DFT results

r²SCAN predicts that Ga4 Na2 O7 in P-3 has a volume per atom of 11.5 Å³ per atom.
r2SCAN+rVV10 predicts that Sc1 Te3 Tl1 Zn1 in R3m has a volume per atom of 30.3 Å³ per atom.
r²SCAN gives F9 Np1 Pa1 in P422 a volume per atom of 12.2 Å³ per atom.
r²SCAN gives As2 Nb1 Pr2 Sc1 in P-4m2 a volume per atom of 23.3 Å³ per atom.
r2SCAN+rVV10 predicts that O5 Pb3 Si1 in P1 has a volume per atom of 15.9 Å³ per atom.
r²SCAN predicts that F1 N1 Th1 in R-3m has a volume per atom of 15.7 Å³ per atom.
r2SCAN+rVV10 gives Ca1 I6 Th1 in P-31c a volume per atom of 43.2 Å³ per atom.
r2SCAN+U gives Cr1 F6 W1 in C2/m a volume per atom of 13.9 Å³ per atom.
r²SCAN gives Be1 Cu1 P1 in P4/nmm a volume per atom of 12.3 Å³ per atom.
r²SCAN gives Hf2 O6 Sn1 in Pbcn a volume per atom of 12.1 Å³ per atom.
GGA-PBE gives Ir1 Nd1 Si3 in I4mm a volume per atom of 17.9 Å³ per atom.
r2SCAN+U predicts that AcCoO3 in Pm-3m has a volume per atom of 12.1 Å³ per atom.
r²SCAN predicts that Al1 Ti2 V1 in Fm-3m has a volume per atom of 16.0 Å³ per atom.
r²SCAN gives Be2MnO3 in Imm2 a volume per atom of 8.4 Å³ per atom.
r²SCAN predicts that Mg1 Ni8 in P4/mmm has a volume per atom of 11.0 Å³ per atom.
r²SCAN predicts that As4 Au2 K1 in Fddd (spin-unpolarized) has a volume per atom of 27.3 Å³ per atom.
r²SCAN gives Ga2 Pt1 Y1 in Cmcm (spin-unpolarized) a volume per atom of 18.3 Å³ per atom.
r²SCAN gives La2Rh5Te3 in P-4m2 a volume per atom of 21.1 Å³ per atom.
r²SCAN predicts that Nb5 O9 Ti4 in Pmmm has a volume per atom of 11.9 Å³ per atom.
r²SCAN gives half-Heusler CoMnTe a volume per atom of 16.6 Å³ per atom.
r²SCAN predicts that Ag1 C3 N3 Rb1 in C222 has a volume per atom of 36.5 Å³ per atom.
r2SCAN+rVV10 predicts that Na3ScI2Br4 in P21/c has a volume per atom of 30.2 Å³ per atom.
r2SCAN+rVV10 predicts that Ag1 Cl2 Cs1 in P3_121 has a volume per atom of 34.5 Å³ per atom. Experimentally, Ag1 Cl2 Cs1 (Cmcm) has a volume of 29.84 Å³/atom (diffraction).
r2SCAN+U gives Fe2O3 in P63/mmc a volume per atom of 10.7 Å³ per atom. Measurements on Fe2O3 (R-3c) find a volume of 10.06 Å³/atom (diffraction).